DFT results

With PBE0@PBE, we obtain for BeO₂Zn (P3m1, trigonal) a computed bandgap of 4.70 eV.
With GLLB-SC, we obtain for a 2D slab of Cu₂S₂Se₂W (ε_biax = +0.8% in plane) a computed bandgap of 2.19 eV.
With WC, we obtain for F₃LiV (R3̄, rhombohedral) (-4.5% (0001) biaxial strain, out-of-plane dimension fixed) a computed bandgap of 2.15 eV.
Calculations on Ge₄Pd₃Pt (Pm, monoclinic) (under biaxial strain of -3% in the (001) plane) with MS2 yield a computed bandgap of 0.00 eV.
Calculations on cubic perovskite CdCsF₃ (under uniaxial strain of +2.4% in the [001] direction) with HSE06@PBE yield a computed bandgap of 5.22 eV.
With HSE, we obtain for InO₄ScZn (R3m, rhombohedral) a computed bandgap of 3.60 eV.
With GGA-PBEsol, we obtain for MgO₃Zn₂ (Cmc2₁, orthorhombic) (under uniaxial strain of +0.8% in the [010] direction) a computed bandgap of 1.22 eV. In experiments on MgO3Zn2 (alloy, P63mc), the band gap is 3.99 eV (film, optical transmission).
With HSE, we obtain for Cd₅MgS₆ (P31m, trigonal) (under uniaxial strain of +3% in the [0001] direction) a computed bandgap of 2.24 eV.
With HSE06@PBE, we obtain for AlGa₂InO₆ (Cm, monoclinic) (under biaxial strain of -0.75% in the (010) plane) a computed bandgap of 3.70 eV.
Calculations on BNaZn₃ (P6/mmm, hexagonal) (at 6 GPa) with GGA-PBE yield a computed bandgap of 0.00 eV.
Calculations on BaSnS2 (P21/c) (+1% uniaxial strain along [010]) with GGA-PBEsol yield a computed bandgap of 1.55 eV. Experiment gives unstrained BaSnS2 (monoclinic, P21/c) a band gap of 2.4 eV.
With GGA-PBEsol, we obtain for Ag₂Al₄PdZn (Amm2, orthorhombic) (+1.6% (010) biaxial strain, out-of-plane dimension fixed) a computed bandgap of 0.00 eV.
Calculations on O₆Si₂Sn (C2, monoclinic) (under uniaxial strain of -1% in the [001] direction) with HSE06@PBE yield a computed bandgap of 5.22 eV.
With HSE06@PBE, we obtain for AlGaO₃ (R3̄, rhombohedral) (under biaxial strain of +1.6% in the (0001) plane) (remark: doubtful: the step to a band edge, which was taken from another method's bands, may not hold here) a computed bandgap of 5.10 eV. Experimentally, AlGaO3 (alloy, R-3c) has a band gap of 6.45 eV (film, XPS energy-loss onset).
Calculations on ordered GaP₀.₅As₀.₅ (R3m, rhombohedral) (lattice fixed to that of In₂PAs) with PBE+D3(BJ) yield a computed bandgap of 0.00 eV. In experiments on unstrained GaP0.5As0.5 (alloy, F-43m), the band gap is 2.0 eV (300 K).
With LAK, we obtain for N₅Nb₂Ti₂Zr (R3m, rhombohedral) (under uniaxial strain of -3.6% in the [0001] direction) a computed bandgap of 0.00 eV.
Calculations on MgO₂Sn (P4mm, tetragonal) with GGA-PBE yield a computed bandgap of 1.81 eV.
With GFN1-xTB (tight binding), we obtain for ordered W₀.₂₅Mo₀.₇₅S₂ (P6̄m2, hexagonal) (under biaxial strain of -1% in the (0001) plane) (remark: doubtful: it relaxed to a cell whose proportions differ from the given one's by over 8%) a computed bandgap of 0.88 eV.
Calculations on SnSiO4 (Cmmm) (-3% biaxial strain in the (100) plane) with GW (G0W0@LDA) yield a computed bandgap of 4.88 eV.
Calculations on As₂LiNaSe₄ (Cm, monoclinic) with HSE yield a computed bandgap of 0.91 eV.
Calculations on Al₅As₂PSb₂ (R3m, rhombohedral) with GGA-PBE yield a computed bandgap of 0.55 eV.
With SCAN, we obtain for PtTi₂ (Fm3̄m, cubic) a computed bandgap of 0.00 eV.
Calculations on CSi (P6₃/mmc, hexagonal) (at 2 GPa) with rev-vdW-DF2 yield a computed bandgap of 0.35 eV. As measured, CSi (3C) at ambient pressure has a band gap of 2.3 eV (indirect; same value listed for 0 K and room temperature).
With rVV10, we obtain for PdTe2 (Pa-3) a computed bandgap of 0.00 eV. Measurements on PdTe2 (C6, P-3m1) find a band gap of 0 eV (a metal, no gap).
Calculations on ordered GeS₀.₅Se₀.₅ (Pmn2₁, orthorhombic) with HSE yield a computed bandgap of 1.51 eV. In the lab, GeS0.5Se0.5 (alloy, Pnma) shows a band gap of 1.38 eV (polarised absorption and photoreflectance).
Calculations on As₃BGa₂ (Imm2, orthorhombic) (under biaxial strain of -3% in the (010) plane) with GW (G0W0@PBE) yield a computed bandgap of 0.76 eV.
Calculations on BaSe₂Zn (P3m1, trigonal) (at 2 GPa) with HSE06@PBE yield a computed bandgap of 1.40 eV.
Calculations on BaO₃Zr (Pm3̄m, cubic) (lattice fixed to that of BaMoO₃) with HSE yield a computed bandgap of 4.92 eV. Experiment gives unstrained BaO3Zr (cubic perovskite, Pm-3m) a band gap of 5.3 eV.
With revPBE+D3(BJ), we obtain for tetragonal BiOCl (P4/nmm) (at 8 GPa) a computed bandgap of 2.88 eV. In the lab, BiOCl (P4/nmm) at ambient pressure shows a band gap of 3.22 eV.
With HSE06@PBE, we obtain for Li₂O₇P₂Pd (Imma, orthorhombic) a computed bandgap of 2.71 eV.
Calculations on ordered Hf₀.₂₅Zr₀.₇₅O₂ (P4̄2m, tetragonal) with HSE06@PBE yield a computed bandgap of 6.18 eV.
Calculations on Pt3In2 (P63/mmc) (-0.75% uniaxial strain along [0001]) with LAK yield a computed bandgap of 0.00 eV. Experiment gives unstrained Pt3In2 (P63/mmc) a band gap of 0 eV (a metal, no gap).